ZrRu3Si2 [P6/mmm, No. 191] / DFT-HSE06 / second-order elastic constant C33 403.3 GPa / second-order elastic constant C44 132.0 GPa / Poisson's ratio from the Hill-averaged bulk and shear moduli 0.285 / longitudinal sound speed in the polycrystalline material 6.877 km s⁻¹ / polycrystalline shear wave velocity 3.771 km s⁻¹ / Debye temperature from elastic constants 507.4 K
Na2ScO6I [R-3, No. 148] / SOGGA / εs 21
ordered Ga0.75Al0.25Sb [Pm, No. 6] / PET-OMat-S+D3(BJ) (machine-learned potential) / minimum optical phonon frequency ω_min at the Γ point (imaginary modes negative) 34.99 cm-1
PoS2 [P-1, No. 2] / r2SCANh / calculated energy gap 1.6 eV
Cs2KLa3Te5Se [P1, No. 1] / PET-MAD-S 1.6 (machine-learned potential) / polycrystalline shear wave velocity 1.813 km s⁻¹ / Debye temperature from elastic constants 174.0 K
Sr2Sb2O2S3 [C2/m], +2.4% biaxial strain in the (001) plane, other dimensions held / GW (G₀W₀@r2SCAN) / calculated direct gap Eg,dir 2.032 eV; vs expt.: unstrained Sr2Sb2O2S3 (P21/c): band gap 2.44 eV (powder, diffuse reflectance)
ordered Mg0.2Hg0.8S [R3m, No. 160] / mBEEF / average volume per atom 25 Å³ per atom
Sn2NiF6 [P-3, No. 147] / BEEF-vdW / bulk elastic modulus 22 GPa
Nb5Pb3 [Cmmm] / DFT-r2SCAN / minimum optical phonon frequency ω_min at the Γ point (imaginary modes negative) 61.02 cm-1
zinc-blende InP [F-43m], +2% biaxial strain in the (110) plane / LDA+SOC / ΔE vs. the undeformed cell 8.345 meV per atom / avg. in-plane stress (+ = tension) 2.660 GPa
AsSeI [P2_1/m, No. 11] / rVV10 / arithmetic mean of the Voigt and Reuss shear moduli 8.54 GPa / VRH Young's modulus 22.69 GPa / Poisson's ratio from the Hill-averaged bulk and shear moduli 0.329
BaMgOS [P6_3mc, No. 186] / PBEsol+D3(BJ) / heat of formation -2.4 eV/atom
MgZrIn6 [P4/mmm] / DFT-PBEsol / electronic density of states near the Fermi level (within about 0.2 eV) 0.483 states/eV per atom
Ni6AlAs [P4/mmm, No. 123] / N12 / electronic density of states near the Fermi level (within about 0.2 eV) 0.676 states/eV per atom
K2CaMgP2 [P-4m2, No. 115] / DFT-PBEsol / me* 0.21 m_0
TiIrRhPb [I-4m2, No. 119] / DFT (LDA) / average volume per atom 16 Å³ per atom
MgSc2Se2Te2 [P1, No. 1], lattice fixed to that of MgGa2Se2Te2 / DFT-r2SCAN / mean nearest-neighbor separation 2.583 Å / mean distance d_avg of the 4 nearest atoms from the Sc site 2.637 Å
Pt8Sn [I4/mmm, No. 139] / r2SCAN+rVV10 / average volume per atom 16 Å³ per atom
ordered In0.25Ga0.75N [R3m, No. 160], under +0.75% shear between [1-100] and [11-20] / DFT-r2SCAN (remark: without LO-TO splitting) / highest optical phonon frequency at Γ 729 cm-1
ScMoSnN [P63mc] / DFT-PBEsol (remark: without LO-TO splitting) / highest optical phonon frequency at Γ 588 cm-1
Ti3Ga [Pmmn, No. 59] / DFT-r2SCAN / electronic density of states near the Fermi level (within about 0.2 eV) 0.762 states/eV per atom
CsTlCu2Br3Cl [P1, No. 1], +2.4% biaxial strain parallel to (001) / DFT-r2SCAN / ΔE vs. the undeformed cell 1.746 meV per atom / avg. in-plane stress (+ = tension) 0.313 GPa
Bi2TeO6 [Ccce], on the lattice of Bi2SeO6 / DFT-r2SCAN (remark: without LO-TO splitting) / highest optical phonon frequency at Γ 804 cm-1
LaPbO2Br [I4mm, No. 107], +1% biaxial strain parallel to (001) / DFT-HSE06 / calculated direct gap Eg,dir 4.098 eV